Computed values

When Nb2As3 in C2/m is calculated with SevenNet-l3i5 (machine-learned potential), the modulus of rigidity (Hill average) is 40.71 GPa, the E_Hill is 106.5 GPa, the Poisson's ratio (Voigt–Reuss–Hill average) is 0.308, the polycrystalline longitudinal sound velocity is 4.550 km s⁻¹, the polycrystalline shear wave velocity is 2.396 km s⁻¹ and the Debye temperature derived from elastic moduli is 297.7 K.
We ran SevenNet-0 (machine-learned potential) on the Mo-Rh-Al compound MoRhAl in Pmmm and found that its modulus of rigidity (Hill average) is 26.73 GPa, its E_Hill is 75.95 GPa, its Poisson's ratio (Voigt–Reuss–Hill average) is 0.420, its polycrystalline longitudinal sound velocity is 5.232 km s⁻¹, its polycrystalline shear wave velocity is 1.938 km s⁻¹ and its Debye temperature derived from elastic moduli is 252.0 K.
When InScN₂ (indium scandium nitride) in P3m1 is calculated with PBEsol, the modulus of rigidity (Hill average) is 46.87 GPa, the E_Hill is 126.4 GPa, the C11 is 224.5 GPa, the C12 is 124.1 GPa and the C13 is 106.7 GPa.
When L12 Pt3Ag in Pm-3m is calculated with PET-OMAD-S (machine-learned potential), the modulus of rigidity (Hill average) is 64.84 GPa, the E_Hill is 177.1 GPa, the C11 is 273.2 GPa, the C12 is 192.2 GPa, the C44 is 88.88 GPa and the Poisson's ratio (Voigt–Reuss–Hill average) is 0.365.
We ran PBE on NbP (niobium phosphide) in I4₁md and found that its modulus of rigidity (Hill average) is 108.3 GPa, its E_Hill is 272.6 GPa, its C11 is 334.5 GPa, its C12 is 137.1 GPa, its C13 is 125.5 GPa and its C33 is 260.6 GPa. Measurements on it find a C11 of 350 GPa (tetragonal non-centrosymmetric, single crystal, 77 K, ultrasound pulse-echo) and a C33 of 280 GPa (tetragonal, 1.8 K, ultrasound pulse-echo with density).
When BAl3N2P2 in Pm is calculated with PET-OMat-S (machine-learned potential), the modulus of rigidity (Hill average) is 75.87 GPa, the E_Hill is 191.5 GPa, the Poisson's ratio (Voigt–Reuss–Hill average) is 0.262, the polycrystalline longitudinal sound velocity is 9.106 km s⁻¹, the polycrystalline shear wave velocity is 5.169 km s⁻¹ and the Debye temperature derived from elastic moduli is 722.5 K.
When Cd4SeTe3 in P-4m2 is calculated with MACE-MPA-0 (machine-learned potential), the modulus of rigidity (Hill average) is 12.02 GPa, the E_Hill is 32.30 GPa, the C11 is 54.60 GPa, the C12 is 18.14 GPa, the C13 is 29.80 GPa and the C33 is 44.53 GPa.
When In₃As₂P in P3m1 is calculated with PET-MAD-S 1.6+D3(BJ) (machine-learned potential), the modulus of rigidity (Hill average) is 25.40 GPa, the E_Hill is 66.88 GPa, the C11 is 100.7 GPa, the C12 is 43.55 GPa, the C13 is 37.06 GPa and the C33 is 109.4 GPa.